DFT results

SrZnNF (P4/nmm), (100) surface, 7.3 Å film; HSE06@PBE; theoretical band gap 2.1 eV
W2MoS6 (Cm), sheet, 1 layer; rVV10; theoretical band gap 1.7 eV
GeSi3 (R3m), (11-20) surface, 3.9 Å film, hydrogen-capped; HSE06@PBE; theoretical band gap 2.8 eV
Al2PSb (Cm); HSE06@PBE; theoretical band gap 1.0 eV
Au₃NbSe₂S₂ (Cmm2, No. 35); HSEsol; theoretical band gap 1.2 eV
CaMgF₄ (Cmmm, No. 65), (010) face, 10.7-Å-thick slab; HSE06@PBE; theoretical band gap 7.8 eV
HfZrO₄ (Pc, No. 7), (010) face, 15.0-Å-thick slab; HSE06@PBE; theoretical band gap 5.4 eV
WMoSe₄ (Pmma, No. 51); LDA; theoretical band gap 0.7 eV [observed: Mo0.5W0.5Se2 (monolayer, P63/mmc): optical gap 1.65 eV (monolayer, 12 K, photoluminescence)]
MgTe, thin (110)-oriented layer, about 12 Å thick, with selenium in place of the outermost tellurium; HSE06@PBE; theoretical band gap 1.3 eV
VAu₄ (I4/m, No. 87), (110) face, 4.6-Å-thick slab; rSCAN; theoretical band gap 0.0 eV
GeSiO4 (Pmn21), (100) surface, 4.2 Å film; HSE06@PBE; theoretical band gap 1.9 eV
Mn3Ir (P63/mmc), (10-10) surface, 4.5 Å film; r²SCAN+rVV10 (remark: doubtful); theoretical band gap 0.0 eV [observed: bulk Mn3Ir (L12 (AuCu3 type), Pm-3m): band gap 0 eV (metallic, no gap)]
GaAlO₃ (R3m, No. 160), free-standing 2D crystal, layer number N = 1; HSE06; theoretical band gap 3.1 eV [observed: GaAlO3 (alloy, R-3c): band gap 6.45 eV (film, XPS energy-loss onset)]
AuSe (C2/m, No. 12), (010) face, 5.6-Å-thick slab; revPBE; theoretical band gap 0.0 eV [observed: bulk AuSe (α, C2/m): band gap 0.6 eV (bulk)]
stishovite (SiO₂) (P4₂/mnm, No. 136), (110) face, 9.0-Å-thick slab; PBE; theoretical band gap 3.5 eV [observed: bulk SiO2 (P42/mnm): optical gap 8.75 eV (single crystal, 290 K, optical absorption threshold)]
PtNi₂, thin (001)-oriented layer, thickness ≈ 12 Å, indexed as {110} in the underlying cubic cell, Pd substituted for the outermost Ni; r2SCAN; theoretical band gap 0.0 eV
SrH2 (Fm-3m), (311) surface, 10.6 Å film; r2SCAN; theoretical band gap 2.2 eV
zinc-blende GaP (F-43m); optB88-vdW; theoretical band gap 1.4 eV [observed: band gap 2.25 eV (zincblende, 300 K)]
WMoS4 (Pm), sheet, 1 layer; HSE06@PBE; theoretical band gap 2.4 eV [observed: WMoS4 (alloy, P63/mmc): band gap 2.2 eV (1 layer, 300 K, scanning tunnelling spectroscopy)]
InS (P6₃/mmc, No. 194), free-standing 2D crystal, layer number N = 1; PBEsol; theoretical band gap 1.9 eV [observed: bulk InS (Pnnm): band gap 1.9 eV (single crystal, 300 K, optical measurements)]
Ba2Sr2HfZr3O12 (P-1); PBE; theoretical band gap 3.5 eV
2H-CuScO2 (P63/mmc), (11-20) surface, 6.4 Å film; PBEsol; theoretical band gap 2.2 eV [observed: bulk CuScO2 (phase not stated): optical gap 3.3 eV]
CoGa, thin (110)-oriented layer, about 12 Å thick, with titanium in place of the outermost gallium; r2SCAN; theoretical band gap 0.0 eV
hexagonal MoTe₂, free-standing 2D crystal, 2-layer stack; HSE06@PBE; theoretical band gap 1.4 eV [observed: MoTe2 (P63/mmc): optical gap 1.1 eV (nanostructure, 1 layer, absorption spectrum)]
InGa₂Al₂As₅ (Cm, No. 8), (010) face, 4.1-Å-thick slab; PBE+D3(BJ); theoretical band gap 1.7 eV
MgCdI₄ (C2/m, No. 12), free-standing 2D crystal, 4-layer stack; LDA; theoretical band gap 2.2 eV
CoB, thin (010)-oriented layer, about 11 Å thick, with phosphorus in place of the outermost boron; PBE; theoretical band gap 0.0 eV
rocksalt KCl, (001) face, 12.5-Å-thick slab; LDA; theoretical band gap 5.0 eV [observed: bulk KCl (Fm-3m): optical gap 7.8 eV (lowest absorption peak)]
hexagonal La₂O₃; HSE06@PBE; theoretical band gap 5.7 eV [observed: band gap 5.5 eV]
Mo2Te3S (Cm), sheet, 1 layer; HSE06@PBE; theoretical band gap 1.7 eV
rocksalt CaTe (Fm3̄m, No. 225), (110) face, 15.6-Å-thick slab; PBEsol; theoretical band gap 1.3 eV [observed: bulk CaTe (Fm-3m): optical gap 4.1 eV]
GaAlB₂N₄ (Cm, No. 8), (010) face, 4.2-Å-thick slab; PBE0@PBE; theoretical band gap 3.5 eV